Calculated properties

| Crystal | Symmetry | System | Theory | Remark | Result | lab value |
|---|---|---|---|---|---|---|
| 3R-AgNiO2 | R-3m | - | r²SCAN | - | E_form -0.80 eV/atom | - |
| AcSCl | #62 | - | r²SCAN+rVV10 | - | E_form -2.73 eV/atom | - |
| ordered CdTe₀.₅Se₀.₅ | #33 | - | HSE06 | - | computed E_g^dir 1.50 eV; computed E_gap with SO coupling 1.28 eV; volumetric mass density 5.59 g/cm^3; E_compound − E_competing phases 9 meV per atom | - |
| Co₂IrGe₃As₃ | #7 | - | r²SCAN | - | E_form -0.19 eV/atom | - |
| HfNiPd | #129 | - | r²SCAN | - | E_form -0.58 eV/atom | - |
| BeHfTe | #129 | - | r²SCAN+rVV10 | - | E_form -0.06 eV/atom | - |
| MoReO6 | Fm-3m | - | r²SCAN | - | modulus of elasticity in shear 131 GPa; elastic modulus (E) 334 GPa | - |
| Rb3Hg2F7 | Cmcm | interstitial H | the study of a defect in HSE06 (with r²SCAN+rVV10's lattice and size correction) | - | HSE06 defect formation energy of interstitial hydrogen in the +1 charge state (Fermi level at the VBM, H₂ gas reservoir) -2.08 eV | - |
| ordered Cd₀.₅Zn₀.₅BeTe₂ | #4 | - | a search for surface states (r²SCAN+rVV10) | may differ on a face or cut of like energy | computed extension of empty surface states into the gap from the conduction band edge 0.00 eV; computed extent of occupied surface states into the band gap 0.00 eV; computed total extent of surface states into the band gap 0.00 eV | - |
| CaMnCrO₄ | #7 | - | r²SCAN+U | - | volume per atom 10.5 Å³ per atom | - |
| Sm3Ru2GaGe2 | Cmcm | - | r²SCAN | - | modulus of elasticity in shear 43 GPa; elastic modulus (E) 111 GPa | - |
| Mg₃In₄Ga (112) surface | #139 | - | r²SCAN | - | surface energy σ 0.52 J m-2 | - |
| MnV₂F₁₂ | #148 | - | r²SCAN+U+rVV10 | - | volume per atom 12.3 Å³ per atom | - |
| ordered Ge₀.₂₅Si₀.₇₅O₂ | #81 | - | r²SCAN | - | B_0 22 GPa | - |
| LaPt2B | P4/nmm | - | r²SCAN | - | volume per atom 18.1 Å³ per atom | LaPt2B (P6222): volume = 17.38 Å³/atom (diffraction) |
| GeSe | #40 | - | r²SCAN+D4 | - | B_0 23 GPa | GeSe (Pnma): bulk modulus = 37.9 GPa |